DFT results

Q: What does HSE give for hafnium niobium vanadium nitride (HfNbV₂N₄) in #156 (remark: doubtful: the average over energy may be far from the value at the Fermi level itself, and can even change the other way)?
A: The electronic DOS in a window of about ±0.2 eV centered on the Fermi energy is 0.181 states/eV per atom.

Task: estimate the PBE0+SOC result for Al3B2Sb5 in R3m.
Answer: calculated minimum direct band gap 0.702 eV

Task: estimate the HISS result for GaInSeS in #6.
Answer: longitudinal wave velocity of the polycrystalline aggregate 2.434 km s⁻¹, shear sound speed (polycrystalline) 1.385 km s⁻¹ and θ_D from the mean sound velocity 147.2 K

Task: estimate the GGA-PBEsol result for Ag2HgSiS4 in Pmn21.
Answer: formation energy per atom -0.37 eV atom⁻¹

Task: estimate the r²SCAN result for marcasite-type RuSb₂.
Answer: calculated minimum direct band gap 0.614 eV
Experimentally, it has a smallest direct gap of 0.79 eV (orthorhombic marcasite-type, single crystal, along c, infrared reflectivity).

Task: estimate the r²SCAN result for Ca2RuZn6 in P-3m1.
Answer: phonon-limited basal-plane resistivity at 300 K 38.78 micro-ohm cm, phonon contribution to the c-axis resistivity at 300 K 36.77 micro-ohm cm, electron-phonon coupling constant λ 0.456 and electronic MFP λ_e (T = 300 K) 5.354 nm

Q: What does rev-vdW-DF2 give for Heusler Co2MnGa in Fm-3m?
A: The lowest optical-branch frequency at the BZ center (negative for an imaginary mode) is 227.9 cm⁻¹.

Task: estimate the PET-OMAD-S (machine-learned potential) result for Pd3PtAs8 in R-3.
Answer: bulk modulus 124 GPa